Computed values

compound & symmetry & system & experiment & method & remark & result \\
\hline
Mg$_4$GeSe$_4$S & Cm & - & - & PET-OMAD-S (machine-learned potential) & - & formation energy -1.08 eV/atom \\
TlGaCl$_3$F$_3$ & P1 & - & - & DFT-PBEsol & doubtful & hole effective mass (harmonic mean over directions) 1.897 m0 \\
AlB2-type MnB$_2$ & - & uniaxial strain ∥ [1$\bar{1}$00]: +0.75% & unstrained MnB2 (P6/mmm): ordered moment 2.6 μB (powder, for Mn, neutron diffraction) & DFT (LDA) & - & electronic DOS in a window of about ±0.4 eV centered on the Fermi energy 0.307 states/eV per atom; largest on-site spin moment 2.191 μ_B \\
alpha-Bi$_2$O$_3$ & P2$_1$/c & - & volume 16.51 Å³/atom (diffraction) & DFT-PBEsol & - & mean atomic volume 16.3 A^3/atom \\
SbGa4PAs4 & R3m & at 2 GPa & - & hybrid DFT (HSE06) & - & calculated band gap 0.00 eV \\
Mo4GaC2As & P-6m2 & on the lattice of V4GaC2As & - & DFT (r2SCAN) & - & average nearest-neighbor distance 2.189 angstrom; ⟨d$_{NN}$⟩ (Mo site, 3-fold coordination) 2.067 angstrom \\
LuPd$_2$Si$_2$ & I4/mmm & - & - & SevenNet-l3i5 (machine-learned potential) & - & formation energy -0.90 eV/atom \\
YAlF6 & Fm-3m & - & - & DFT (r2SCAN) & - & ρ 3.039 g/cm³; average nearest-neighbor distance 1.850 angstrom; unit cell dimension a 7.950 angstrom; ⟨d$_{NN}$⟩ (Al site, 6-fold coordination) 1.805 angstrom \\
MgZn$_3$Se$_4$ & Pm & - & - & DFT-PBEsol & - & formation energy -0.79 eV/atom \\
CaScTaAu$_2$ & I$\bar{4}$m2 & - & - & DFT-PBEsol & doubtful & bulk resistivity at room temperature 163.5 μΩ cm \\
B4N2PAs & R3m & -0.5% uniaxial strain along [0001] & - & hybrid DFT (HSE06) & - & calculated minimum direct band gap 1.629 eV; E$_{strained}$ − E$_{unstrained}$ 0.417 meV/atom; uniaxial stress (+ tensile, − compressive) -2.960 GPa \\
zinc-blende ZnSe & F$\bar{4}$3m & under +2.25% shear between [110] and [001] & unstrained ZnSe (zincblende, F-43m): band gap 2.7 eV (298 K) & TASK & - & calculated minimum direct band gap 2.803 eV \\